Calculated properties

HSE12 gives Fe2P-type Pd<sub>2</sub>Ge a volume of 14.8 Å³ per atom.
SevenNet-0 (machine-learned potential) predicts that FeNbV<sub>2</sub> in Fm-3m, cubic has a volume of 13.5 Å³ per atom.
PET-OMAD-S (machine-learned potential) predicts that delta-tungsten mononitride has a volume of 10.1 Å³ per atom. When it is measured, the volume is 10.23 Å³/atom (diffraction).
HSE06 hybrid DFT gives La6Pb3O2 in I4/mmm a volume of 29.5 Å³ per atom.
r2SCAN meta-GGA gives Al<sub>2</sub>GaInN<sub>4</sub> in I-4, tetragonal (under biaxial strain of +3% in the (001) plane) a volume of 12.1 Å³ per atom.
HSE12s gives Au<sub>3</sub>Pt in P4/mmm, tetragonal a volume of 16.9 Å³ per atom.
DFT-LDA gives Mo<sub>2</sub>Nb in Fmmm, orthorhombic a volume of 15.7 Å³ per atom.
r2SCAN meta-GGA predicts that Mo<sub>2</sub>Hf<sub>2</sub>CN<sub>2</sub> in Imm2, orthorhombic has a volume of 12.3 Å³ per atom.